DFT results

GGA-PBEsol predicts that Zr3N2 (R3m) has a volume of 14 Å³/atom.

GGA-PBEsol predicts that Cl$_6$Cs$_2$LiSc (#166) has a volume of 27 Å³/atom. Measurements on it find a volume of 27.66 Å³/atom (diffraction).

SevenNet-0+D3(BJ) (machine-learned potential) predicts that Sn3SSe5 (P3m1) (-1% biaxial strain in the (0001) plane) has a volume of 24 Å³/atom.

revPBE+D3(BJ) gives LaGa2 (P6/mmm) a volume of 23 Å³/atom. Experimentally, it has a volume of 23.79 Å³/atom (diffraction).

SCAN predicts that rock-salt zirconium monocarbide has a volume of 13 Å³/atom. In the lab, it shows a volume of 12.98 Å³/atom (298 K, diffraction).

PW91 gives HfO$_4$Sn (#88) a volume of 12 Å³/atom.

EAM (force field) gives Co$_8$Mg$_3$Pd (#115) a volume of 14 Å³/atom.

GGA-PBEsol gives Ag$_2$Al$_3$Co$_2$In$_3$ (#6) a volume of 17 Å³/atom.